DFT results

At the DFT (LDA) level, MnAuSb in P4/nmm (on the lattice of LiAuSb) shows a net magnetization of 1.1 μ_B/atom.
According to PBE+U, Co₄K₂O₇Zn₂ in P4₂/mnm has a net magnetization of 0.0 μ_B/atom.
According to DFT-PBE, α-Co₂Si (FM state) has a net magnetization of 0.2 μ_B/atom.
At the DFT-r2SCAN level, Cr₂O₃ in R3̄c ((101̄0) in-plane biaxial strain of -1%) shows a net magnetization of 0.0 μ_B/atom.
According to DFT (LDA), Bi₂FeO₆Ru in C2/m (at 4.5 GPa) has a net magnetization of 0.4 μ_B/atom.
According to DFT-PBE, CsKFe4As4 in Cmmm (-2.25% uniaxial strain along [100], other dimensions held) has a net magnetization of 0.3 μ_B/atom.
According to DFT-PBE, Al₂PtTi in Fm3̄m (under uniaxial strain of +1% in the [110] direction, other dimensions fixed) has a net magnetization of 0.5 μ_B/atom.
At the DFT-PBE level, perovskite F₃FeK shows a net magnetization of 0.8 μ_B/atom.
According to DFT-PBE, FeCo3 in Cmmm (+0.75% uniaxial strain along [001]) has a net magnetization of 1.8 μ_B/atom.
At the DFT-PBEsol level, alpha-Fe₂O₃ (spins antiparallel between neighbouring (101̄0) planes) shows a net magnetization of 0.0 μ_B/atom. Measurements on Fe2O3 (α (hematite), R-3c) find a saturation moment per atom of 0.002 μB (in a saturating field, along perpendicular to [111], weak ferromagnetic moment of canted antiferromagnet).
According to DFT-PBEsol, Mo₂NbReS₈ in P6̄m2 has a net magnetization of 0.0 μ_B/atom.
According to DFT-PBEsol, TiYAl2O6 in P4/mmm (at 20 GPa) has a net magnetization of 0.1 μ_B/atom.
According to DFT-PBE, Co₂IrRh in R3̄m has a net magnetization of 0.9 μ_B/atom.
At the DFT-r2SCAN level, a nanosheet of HfMoS₆Ti (same cell size and shape as HfSnMoS₆) shows a net magnetization of 0.2 μ_B/atom.
According to DFT-PBE, hexagonal GdH₃O₃ ((0001) in-plane biaxial strain of -0.5%) has a net magnetization of 1.0 μ_B/atom. Experimentally, unstrained GdH3O3 (P63/m) has a saturation moment per atom of 0.9986 μB (powder, in a saturating field, 2 K, SQUID magnetisation).
According to DFT-PBEsol, Ni₂Pd in P3̄m1 (remark: doubtful: the run may have ended in a false, metastable or unconverged electronic or spin state) has a net magnetization of 0.0 μ_B/atom.